First-principles data

the (114) tetragonal V-Cr compound VCr₂ surface (I4/mmm, no. 139) was studied in DFT (r2SCAN), where its surface energy σ equals 2.84 J m-2.
Experimentally, V2O5 (Pmmn) has a volume of 12.80 Å³/atom (292 K, diffraction). monoclinic vanadium pentoxide (P2₁/c, no. 14) was studied in r2SCAN+U, where its volume equals 13.4 Å3/atom.
hexagonal Pd₂Ge was studied in DFT (r2SCAN), where its calculated VBM–CBM gap equals 0.00 eV.
Within r2SCAN+D4, monoclinic Te₆S₃O₂₀ (Pm, no. 6) is found to have an energy per unit area required to peel a layer from the bulk of 34.9 meV Å⁻² and a non-dispersion part of the exfoliation energy of 21.6 meV Å⁻².
Within DFT (r2SCAN), orthorhombic TmPdAs (thulium palladium arsenide) (Pnma, no. 62) is found to have a crystallographic density Dx of 10.46 g/cm3, a formation energy with respect to competing phases of 9 meV/atom and a DOS at the Fermi level of 0.02 per eV per atom.
the (110) monoclinic Ba₃PO₂N₂F surface (C2/c, no. 15) was studied in DFT (r2SCAN) (remark: about 1.7 eV less on a face of like energy), where its ionisation potential from a semi-local functional equals 3.52 eV and its electron affinity Eea calculated with a semilocal XC functional equals 0.11 eV.
the (021) monoclinic BaLaW₂ON₅ surface (Cm, no. 8) was studied in DFT (r2SCAN) (remark: may be polar), where its surface energy σ equals 1.50 J m-2.
monoclinic Ge₇As₆ (C2/m, no. 12) was studied in DFT (r2SCAN), where its magnetization M equals 0.00 μB/atom.
Within DFT (r2SCAN), orthorhombic YAlSi (yttrium aluminum silicide) (Cmcm, no. 63) is found to have a heat of formation of -0.67 eV per atom.
Within r2SCAN+U, monoclinic Ni₃Co₂O₆ (nickel cobalt oxide) (C2/m, no. 12) (remark: the magnetic order is undecided) is found to have a largest site-resolved magnetic moment of 1.67 μB and an E(lowest non-FM order) − E(FM) of -48.7 meV per magnetic atom.
Within hybrid DFT (HSE06), monoclinic AgRu(SO₄)₂ (C2/m, no. 12) is found to have a calculated VBM–CBM gap of 2.39 eV.
Within DFT (r2SCAN), Ni2RhP (Cmcm) is found to have a crystallographic density Dx of 9.06 g/cm3, a formation energy with respect to competing phases of 50 meV/atom, a cohesive energy of the solid of 5.00 eV per atom and a DOS at the Fermi level of 0.65 per eV per atom.
the (111) orthorhombic Sr₃BSbN₂ surface (P2₁2₁2₁, no. 19) was studied in r2SCAN+rVV10 (remark: may be polar), where its surface energy σ equals 0.80 J m-2.
the (110) tetragonal SrLaAlTiO₆ surface (P4mm, no. 99) was studied in DFT (r2SCAN), where its ionisation energy equals 6.38 eV.
BiSc3(BO3)4 (R-3) was studied in DFT (r2SCAN), where its heat of formation equals -2.95 eV per atom.
Within DFT (r2SCAN), TaMoO4 (I41md) is found to have a heat of formation of -2.55 eV per atom.